DFT results

Formula & Symmetry & System & lab value & Theory & Remark & Result \\
\hline
MnS & #129 & at 2 GPa & MnS (Fm-3m) at ambient pressure: ordered moment 4.54 μB (for Mn, at 4.2 K, by neutron diffraction) & DFT (PBE) & - & near-Fermi-level density of states (DOS, window half-width ≈ 0.2 eV) 0.557 states/eV per atom; average electron speed at the Fermi level 2.814 10⁵ m/s; spin polarization near E$_{F}$ -11.97 %; largest atomic spin magnetic moment 1.420 μ_B \\
defect chalcopyrite HgGa$_{2}$Se$_{4}$ & #82 & -2% biaxial strain in the (110) plane & - & WC & - & hole effective mass (harmonic mean over directions) 0.233 m_0 \\
GeSSe & #156 & - & - & PBE+D3(BJ) & - & minimum optical phonon frequency ω$_{min}$ at the Γ point (imaginary modes negative) 142.3 cm-1 \\
HfMoSi$_6$Ta & P2 & +3.6% biaxial strain in the (100) plane, other dimensions held & - & DFT (PBEsol) & - & near-Fermi-level density of states (DOS, window half-width ≈ 0.2 eV) 0.324 states/eV per atom; average in-plane normal stress (+ tensile, − compressive) 14.66 GPa \\
Sc$_{5}$InN$_{6}$ & #65 & +4.5% shear strain between [100] and [001] & - & PW91 & - & calculated lowest direct bandgap 0.387 eV \\
SnSb2S2Te2 & - & sheet & - & HSE06@PBE & doubtful & VBM depth below vacuum 4.68 eV \\
Ga2TeSe & P3m1 & +1.6% biaxial strain in the (0001) plane & - & r²SCAN+D3(BJ) & - & cell length a 3.983 Å; c-axis length 32.61 Å; crystallographic density D$_{x}$ 5.131 g/cc; mean nearest-neighbour distance 2.506 Å; shortest center-to-vertex distance in the Ga coordination polyhedron 2.419 Å; maximum first-shell Ga–neighbour separation r$_{max}$ 2.641 Å \\
VAl & #123 & - & - & DFT (PBE) & - & C$_{44}$ 121.0 GPa \\